First-principles data

Within HISS, Ga7P2As3Sb2 (R3m) is found to have a mean atomic volume of 23.3 A^3/atom.
Al5P3Sb2 (R3m) was studied in MS0, where its mean atomic volume equals 24.0 A^3/atom.
Within DFT-PBEsol, Mg3Sc2Fe (P4/mmm) is found to have a mean atomic volume of 19.9 A^3/atom.
Within r2SCAN+rVV10, CdZnIn4O8 (R3m) (+1.6% (0001) biaxial strain) is found to have a mean atomic volume of 13.3 A^3/atom.
Within PBEsol+D3(BJ), CaSbO2Cl (P21/m) is found to have a mean atomic volume of 17.9 A^3/atom.
YAlO3 (Pnma) (at 3 GPa) was studied in PET-OMat-S (machine-learned potential), where its mean atomic volume equals 10.3 A^3/atom. Experimentally, YAlO3 (P63/mmc) at ambient pressure has a volume of 12.34 Å³/atom (diffraction).
Al3As2Sb (P3m1) was studied in PET-OMat-S (machine-learned potential), where its mean atomic volume equals 25.7 A^3/atom.
Within PET-OMat-S (machine-learned potential), NbMo3 (Fm-3m) is found to have a mean atomic volume of 16.3 A^3/atom.
Within r2SCAN+rVV10, NiInCu2 (I-4m2) is found to have a mean atomic volume of 13.2 A^3/atom.
LaCu2Ga3 (P6/mmm) was studied in DFT-r2SCAN, where its mean atomic volume equals 17.3 A^3/atom.
CaLa2Te3 (P-3m1) was studied in DFT-r2SCAN, where its mean atomic volume equals 33.7 A^3/atom.
Within r2SCAN+D4+SOC, phi-AgIn2 (-1.5% (110) biaxial strain) is found to have a mean atomic volume of 21.9 A^3/atom. In the lab, unstrained AgIn2 (I4/mcm) shows a volume of 22.17 Å³/atom (diffraction).
ScLi2Sb (P4/mmm) was studied in DFT-r2SCAN, where its mean atomic volume equals 20.1 A^3/atom.
Within DFT (LDA), MnSeF (P3m1) is found to have a mean atomic volume of 15.9 A^3/atom.
Within DFT-PBEsol, D022 VAl3 is found to have a mean atomic volume of 14.4 A^3/atom.
Within rMS-RPBEl, In3GaP3As (Pm) (at 6 gigapascals) is found to have a mean atomic volume of 23.5 A^3/atom.